1. NaMn2InSe4 (space group I-42m): PBE+U magnetic moment 0.00 μB/atom
2. Sc3InN4 (space group P4/mmm): r²SCAN E_f -1.60 eV per atom
3. MgZrCSe (space group P3m1): PET-OMAD-S+D3(BJ) (machine-learned potential) shear modulus (VRH average) 13.81 GPa, E_Hill 37.93 GPa, C11 65.00 GPa, C12 31.64 GPa, C13 43.23 GPa, C33 98.35 GPa
4. zirconium chloride (ZrCl₄) (space group P2/c, No. 13), biaxial ε_∥ = -2.4%, (001) plane: PBE+D3(BJ) ε(0) 6.4
5. PbGe₁₁ (space group P3m1, No. 156): PET-OMAD-S (machine-learned potential) (remark: without LO-TO splitting) highest optical phonon frequency at Γ 273 cm-1
6. ordered Si₀.₅Sn₀.₅ (space group R3m, No. 160): GGA-PBEsol average volume per atom 26.8 A^3/atom
7. InGa₂AlO₆ (space group Cm, No. 8), biaxial ε_∥ = -0.8%, (001) plane: SevenNet-l3i5 (machine-learned potential) E_strain 1.054 meV/atom, mean in-plane normal stress in the tension-positive convention -1.803 GPa
8. TaTiRu₃Co₃ (space group P4mm, No. 99), biaxial ε_∥ = -1%, (001) plane: GGA-PBEsol theoretical E_g 0.00 eV
9. L11 PtCu (space group R3̄m, No. 166): GGA-PBEsol (remark: doubtful: it includes the strain energy of another functional's geometry) E_f -0.14 eV per atom
10. ZrSeTe (space group P6̄m2, No. 187): TPSS (remark: doubtful: it includes the strain energy of another functional's geometry) E_f -1.00 eV per atom
11. Ni3Zn3Pb2 (space group Pmm2), on the lattice of Ni3Zn3Sn2: rSCAN density of states within about 0.2 eV of the Fermi energy 0.423 states/eV per atom
12. K2GeAs2 (space group Ibam), +3% biaxial strain in the (001) plane: HSE06@PBE theoretical E_g 1.48 eV
13. NiPb₂ (space group Pnnm, No. 58): SCAN density of states within about 0.2 eV of the Fermi energy 0.548 states/eV per atom
14. Ni2NBr (space group P-4m2): r²SCAN density of states within about 0.2 eV of the Fermi energy 0.695 states/eV per atom
15. zinc-blende BP (space group F-43m): HSE06@PBE theoretical lowest direct band-gap energy E_dir 4.325 eV; vs measured: BP (F-43m): smallest direct gap 4.25 eV (film, photo- and electroreflectance)
16. Ge₂C₃ (space group R3̄m, No. 166): AM05 theoretical E_g 0.00 eV
17. Na₂TaNbO₆ (space group Amm2, No. 38): SevenNet-0 (machine-learned potential) shear modulus (VRH average) 14.71 GPa, E_Hill 40.60 GPa
18. CoCu₃ (space group C2/m, No. 12): PET-OMat-S (machine-learned potential) average volume per atom 11.6 A^3/atom
19. AlCu (space group P4/nmm, No. 129), same cell size and shape as NiCu: GGA-PBE mean nearest-neighbour (NN) spacing 2.471 Å, average distance from the Al site to its 12 nearest neighbors 2.561 Å
20. barium lead oxide (BaPbO₃) (space group Imma, No. 74): AM05 E_f -1.74 eV per atom
21. Cr2PAs (space group Pmn21): GGA-PBEsol magnetic moment 0.14 μB/atom
22. zirconium(IV) silicate (ZrSiO₄) (space group Ima2, No. 46): rigid-ion Morse (force field) average volume per atom 27.0 A^3/atom; vs measured: ZrSiO4 (I41/amd): volume 10.91 Å³/atom (diffraction)
23. silicon(IV) selenide (SiSe₂) (space group P4₂/mnm, No. 136): GGA-PBEsol (remark: without LO-TO splitting) highest optical phonon frequency at Γ 401 cm-1; vs measured: SiSe2 (bulk chain structure of edge-sharing tetrahedra, Ibam): highest zone-centre phonon 515 cm⁻¹ (Raman)
24. B2 AuMg: GGA-PBE average volume per atom 18.0 A^3/atom; vs measured: volume 17.31 Å³/atom (diffraction)